Computed values

r²SCANh run on CaHgO2 [R-3m] (remark: without LO-TO splitting) finished: highest Γ-point phonon frequency = 681 cm⁻¹
r²SCAN+rVV10 run on La3GaO6 [Cmc21] (remark: without LO-TO splitting) finished: highest Γ-point phonon frequency = 644 cm⁻¹
r²SCANh run on adamite (Zn2(AsO4)(OH)) (remark: without LO-TO splitting) finished: highest Γ-point phonon frequency = 3794 cm⁻¹ [measured: highest zone-centre phonon 3540 cm⁻¹ (powder, FTIR transmission)]
r²SCAN+U run on Mg3VO4 [Pm-3m] (remark: without LO-TO splitting) finished: highest Γ-point phonon frequency = 535 cm⁻¹
r²SCANh run on Sr2Ti6O11N2 [C2/m] (remark: without LO-TO splitting) finished: highest Γ-point phonon frequency = 897 cm⁻¹
HSE06 run on Ag2ZnSiO4 [Pc] (remark: without LO-TO splitting) finished: highest Γ-point phonon frequency = 931 cm⁻¹
r²SCAN+U run on Ba2Co2AlF11 [P32] (remark: without LO-TO splitting) finished: highest Γ-point phonon frequency = 705 cm⁻¹
r2SCAN run on wurtz-stannite Ag2CdGeS4 (remark: without LO-TO splitting) finished: highest Γ-point phonon frequency = 383 cm⁻¹
r²SCANh run on anatase-type zirconia (remark: without LO-TO splitting) finished: highest Γ-point phonon frequency = 626 cm⁻¹ [measured: ZrO2 (monoclinic, P21/c): highest zone-centre phonon 757 cm⁻¹ (highest Raman-active mode, Raman spectroscopy)]
r²SCANh run on Ga2BAs3O12 [P63/m] (remark: without LO-TO splitting) finished: highest Γ-point phonon frequency = 1399 cm⁻¹
PBE0 run on Ca2Al6O11 [Pnnm] (remark: without LO-TO splitting) finished: highest Γ-point phonon frequency = 982 cm⁻¹
HSE06 run on thorium oxytelluride [P4/nmm] (remark: without LO-TO splitting) finished: highest Γ-point phonon frequency = 478 cm⁻¹
HSEsol run on Zn2PN3 [Cmc21] (remark: without LO-TO splitting) finished: highest Γ-point phonon frequency = 1027 cm⁻¹
r2SCAN run on CuZnW2O8 [P-1] (remark: without LO-TO splitting) finished: highest Γ-point phonon frequency = 905 cm⁻¹
r²SCAN0 run on langasite-type Sr3Al3NbSi2O14 (remark: without LO-TO splitting) finished: highest Γ-point phonon frequency = 1029 cm⁻¹
r²SCANh run on tristrontium tungstate [P21/c] (remark: without LO-TO splitting) finished: highest Γ-point phonon frequency = 815 cm⁻¹
HSE06 run on CaGeTe2 [P4/mmm] (remark: without LO-TO splitting) finished: highest Γ-point phonon frequency = 199 cm⁻¹
r2SCAN run on CaTm2O4 [Pnma] (remark: without LO-TO splitting) finished: highest Γ-point phonon frequency = 667 cm⁻¹
r²SCANh run on MgZn2Se3 [Cc] (remark: without LO-TO splitting) finished: highest Γ-point phonon frequency = 300 cm⁻¹
r²SCAN0 run on α-strontium aluminate (remark: without LO-TO splitting) finished: highest Γ-point phonon frequency = 922 cm⁻¹
r²SCAN+U run on Mn2FeTaO6 [R3] (remark: without LO-TO splitting) finished: highest Γ-point phonon frequency = 780 cm⁻¹
r²SCANh run on lithium orthoantimonate [P2/c] (remark: without LO-TO splitting) finished: highest Γ-point phonon frequency = 738 cm⁻¹
HSE06 run on Ag2S3 [Fdd2] (remark: without LO-TO splitting) finished: highest Γ-point phonon frequency = 487 cm⁻¹
HSE06 run on BaGa2Sb2O7 [R32] (remark: without LO-TO splitting) finished: highest Γ-point phonon frequency = 905 cm⁻¹